crystal, space group, theory, remark, result, experimental value
IrZn2Sb, R-3m, r2SCAN+rVV10, -, formation enthalpy -0.1 eV per atom, -
copper(II) metasilicate (CuSiO3), Pnma, r2SCAN+U, the magnetic order is undecided, net magnetization 0.1 μB per atom, -
iron trigallide (FeGa3), P2/c, DFT-r2SCAN, -, formation enthalpy 0.0 eV per atom, "FeGa3 (P42/mnm): formation enthalpy = -99.2 kJ/mol, or -0.257 eV/atom (powder, 298 K, direct synthesis calorimetry)"
RbAgF3(210) slab, Pm-3m, DFT-r2SCAN, -, surface energy 0.5 J/m^2, -
PaTiN3, Pnma, DFT-r2SCAN, -, formation enthalpy -1.8 eV per atom, -
NbTc2, I4/mmm, DFT-r2SCAN, -, average volume per atom 16 Å^3/atom, -
NbV2Mn6(001) slab, Fmmm, DFT-r2SCAN, -, surface energy 1.6 J/m^2, -
Fr2KSb, F-43m, r2SCAN+rVV10, -, calculated derivative of the energy gap with respect to ln V -3.41 eV; bandgap shift per unit pressure 238.4 meV per GPa; calculated derivative of the smallest direct bandgap with respect to ln V -4.14 eV, -
FeIr2B, P-6m2, DFT-r2SCAN, -, highest magnetic moment on any atom 3.19 μB; magnetic polarization J 0.80 T; magnitude of the spin polarization at the Fermi level 16 %; min(E_non-FM) − EFM 44 meV per magnetic atom, -
SrLuCuTe3, Cmcm, r2SCAN+rVV10, -, crystallographic density Dx 6.87 g/cm³; signed distance to the hull of all other phases (positive above) -11 meV/atom; atomization energy per atom 4.39 eV per atom, -
strontium dibromide (SrBr2), Pbca, DFT-r2SCAN, -, modulus of rigidity (G) 11 GPa; Young modulus 29 GPa, -
LaBiSbO6, C2/c, r2SCAN+rVV10, -, crystallographic density Dx 7.77 g/cm³; signed distance to the hull of all other phases (positive above) 40 meV/atom; atomization energy per atom 5.08 eV per atom, -